Calculated properties

- LiNbOsGe (F-43m): DFT (PBEsol) (remark: without LO-TO splitting) highest optical phonon frequency at Γ 430 cm⁻¹
- Zr₅Zn (P4/mmm): DFT (PBEsol) (remark: without LO-TO splitting) highest optical phonon frequency at Γ 195 cm⁻¹
- baddeleyite (ZrO₂): DFT (PBEsol) (remark: without LO-TO splitting) highest optical phonon frequency at Γ 738 cm⁻¹ [experimental value: highest zone-centre phonon 757 cm⁻¹ (monoclinic, highest Raman-active mode, Raman spectroscopy)]
- W₃MoS₃Se₅ (P3m1), at 4.5 GPa: PET-MAD-S 1.6+D3(BJ) (machine-learned potential) (remark: without LO-TO splitting) highest optical phonon frequency at Γ 425 cm⁻¹
- cubic BAs (F-43m), +2% biaxial strain in the (110) plane: DFT (r2SCAN) (remark: without LO-TO splitting) highest optical phonon frequency at Γ 688 cm⁻¹ [experimental value: unstrained BAs (zinc blende, F-43m): highest zone-centre phonon 697.7 cm⁻¹ (single crystal, Raman spectroscopy)]
- BaLiBSe₃ (C2/m), at 6 GPa: hybrid DFT (HSE06) (remark: without LO-TO splitting) highest optical phonon frequency at Γ 780 cm⁻¹
- BaCuZnIn (R3m): DFT (PBEsol) (remark: without LO-TO splitting) highest optical phonon frequency at Γ 180 cm⁻¹
- Pd₃Sn (Pmmn), on the lattice of Ag3Sn: DFT (r2SCAN) (remark: without LO-TO splitting) highest optical phonon frequency at Γ 124 cm⁻¹
- MgZn₂Se₃ (Pmn2₁): DFT (PBEsol) (remark: without LO-TO splitting) highest optical phonon frequency at Γ 304 cm⁻¹
- ZnTe (P6₄22), +1.2% biaxial strain in the (11-20) plane: DFT (PBEsol) (remark: without LO-TO splitting) highest optical phonon frequency at Γ 195 cm⁻¹ [experimental value: unstrained ZnTe (F-43m): highest zone-centre phonon 176.8 cm⁻¹ (inelastic neutron scattering at room temperature)]
- BaMgSF2 (P4mm): DFT (r2SCAN) (remark: without LO-TO splitting) highest optical phonon frequency at Γ 322 cm⁻¹
- BaS3 (P-421m): DFT (PBEsol) (remark: without LO-TO splitting) highest optical phonon frequency at Γ 458 cm⁻¹
- Co2WSi6 (C222): DFT (PBEsol) (remark: without LO-TO splitting) highest optical phonon frequency at Γ 447 cm⁻¹
- Ru2CuAl (Fm-3m): DFT (r2SCAN) (remark: without LO-TO splitting) highest optical phonon frequency at Γ 337 cm⁻¹
- MgCu₂SnTe₄ (I-4): DFT (r2SCAN) (remark: without LO-TO splitting) highest optical phonon frequency at Γ 256 cm⁻¹
- AlBiSe₃ (C2/m): rVV10 (remark: without LO-TO splitting) highest optical phonon frequency at Γ 350 cm⁻¹
- Ge₃Si₂ (R-3m): DFT (r2SCAN) (remark: without LO-TO splitting) highest optical phonon frequency at Γ 473 cm⁻¹
- Be₃MgSeTe₃ (R3m): GFN1-xTB (tight binding) (remark: without LO-TO splitting) highest optical phonon frequency at Γ 645 cm⁻¹
- BaMg₂InGa (I4mm): DFT (PBEsol) (remark: without LO-TO splitting) highest optical phonon frequency at Γ 218 cm⁻¹
- AlPO₄ (F-43m), on the lattice of AlVO4: PET-OMAD-S (machine-learned potential) (remark: without LO-TO splitting) highest optical phonon frequency at Γ 940 cm⁻¹
- CdZn₃Se₄ (R3m), -1.2% biaxial strain in the (11-20) plane: PET-OMAD-S (machine-learned potential) (remark: without LO-TO splitting) highest optical phonon frequency at Γ 238 cm⁻¹
- Zr₃TiC (Pm-3m): HSEsol+SOC (remark: without LO-TO splitting) highest optical phonon frequency at Γ 553 cm⁻¹
- AlB₇N₈ (P3m1), +1% biaxial strain in the (0001) plane: DFT (PBEsol) (remark: without LO-TO splitting) highest optical phonon frequency at Γ 1250 cm⁻¹
- MoWO₅ (Amm2): hybrid DFT (HSE06) (remark: without LO-TO splitting) highest optical phonon frequency at Γ 759 cm⁻¹